Computed values

formula; symmetry; method; calculated band gap [eV]; expt.
Pb2Ba3O7; Cmcm, orthorhombic; DD-r²SCANH with spin-orbit coupling; 1.92; -
Nb2MgO6; P3, trigonal; r²SCAN+U; 3.53; Nb2MgO6 (Pbcn): optical gap 4.2 eV (single crystal, 15 K, optical absorption edge)
Ti4C2N; C2/m, monoclinic; DFT (r2SCAN); 0.00; -
defect pyrochlore TaTlO3; -; hybrid DFT (HSE06); 1.02; -
TiEuNaO4; Cmcm, orthorhombic; DFT (r2SCAN); 0.67; -
Pb3BeO4; P63; hybrid DFT (HSE06); 3.39; -
1201-type TlSr2CoO5; P4/mmm; DFT (r2SCAN); 0.00; -
Ni2Ta2HfSi3; Cmcm, orthorhombic; DFT-PBE; 0.00; -
Cs2RbAlBr6; Fm-3m; hybrid DFT (HSE06); 4.67; -
K4ZnP2; R-3m; hybrid DFT (HSE06); 1.63; -
BaTeSe; Ima2, orthorhombic; hybrid DFT (HSE06); 1.30; -
RbScSe2; R-3m; hybrid DFT (HSE06); 2.30; -
AlSrRbF6; I-4, tetragonal; hybrid DFT (HSE06); 9.11; -
NbPaBaO6; P6_322, hexagonal; hybrid DFT (HSE06); 4.93; -
TiSiO4; F-43m, cubic; hybrid DFT (HSE06); 5.94; -
TaPaCs2O6; Fm-3m, cubic; hybrid DFT (HSE06); 4.44; -